Computed values

Compound & Space group & Case & Method & Volume [A^3/atom] & experimental value \\
\hline
Bi2 Cu1 Li1 S6 & #146 & +1.2% biaxial strain in the (0001) plane & MACE-MPA-0 (machine-learned potential) & 21.9 & - \\
Ag1 Al1 Ge2 O6 & #148 & - & SevenNet-0 (machine-learned potential) & 13.1 & - \\
CsCl-type MgPd & - & - & DFT (PBEsol) & 15.5 & volume 15.78 Å³/atom (diffraction) \\
zirconium disulfide & #137 & - & PBE+D3(BJ) & 20.1 & - \\
beta-germanium nitride & - & -4.5% biaxial strain in the (0001) plane & CHGNet 0.3.0+D3(BJ) (machine-learned potential) & 11.9 & - \\
La2PbSnSe6 & I4/m & - & MACE-MPA-0 (machine-learned potential) & 29.4 & - \\
Li13Ge5 & P-3m1 & - & DFT (PBEsol) & 14.6 & - \\
Al1 Ga2 Sb3 & #8 & - & DFT (PBE) & 30.1 & - \\
Ru2 Ta1 Ti1 & #123 & - & DFT (PBE) & 15.3 & - \\
TaWS2Se2 & P3m1 & - & r²SCAN+D3(BJ) & 20.0 & - \\
ordered In$_{0.5}$Ga$_{0.5}$AlSe$_{3}$ & #8 & - & DFT (PBE) & 29.4 & - \\
rutile-type tungsten dioxide & - & - & DFT (PBEsol) & 11.0 & WO2 (P21/c): volume 11.09 Å³/atom (diffraction) \\
Ge2 Mo1 Nb1 Si2 & #6 & -1.5% biaxial strain in the (001) plane & PET-OMat-S (machine-learned potential) & 15.5 & - \\
C2 Ge1 Pb3 & #156 & - & PET-OMAD-S (machine-learned potential) & 22.0 & - \\
cubic ReO3 & Pm-3m & +0.5% biaxial strain in the (110) plane & DFT (PBEsol) & 13.4 & unstrained ReO3 (Pm-3m): volume 13.02 Å³/atom (diffraction) \\
cubic lead hafnate & #221 & - & DFT (PBE) & 14.5 & PbHfO3 (Pbam): volume 14.12 Å³/atom (diffraction) \\
Nb1 S1 Se1 & #160 & +1.6% biaxial strain in the (0001) plane & GFN1-xTB (tight binding) & 16.9 & - \\
NbTaV2Si4 & Pmmm & at 8 GPa & WC & 13.6 & - \\
hcp La & P63/mmc & +3% biaxial strain in the (0001) plane & DFT (PBE) & 39.5 & unstrained La (Fm-3m): volume 37.03 Å³/atom (diffraction) \\
Co1 Ni1 & #123 & +1.5% biaxial strain in the (001) plane & EAM (force field) & 11.5 & - \\
Al1 Au2 Mg1 & #194 & -3% uniaxial strain along [0001] & DFT (PBE) & 18.1 & - \\
W4Mo & C2/m & +1.6% biaxial strain in the (100) plane & DFT (PBEsol) & 16.0 & - \\
Sr3In & Fm-3m & - & DFT (PBE) & 40.6 & - \\
defect chalcopyrite CdGa2Te4 & I-4 & -1.5% uniaxial strain along [001] & SevenNet-0 (machine-learned potential) & 33.5 & unstrained CdGa2Te4 (I-4): volume 31.32 Å³/atom (diffraction) \\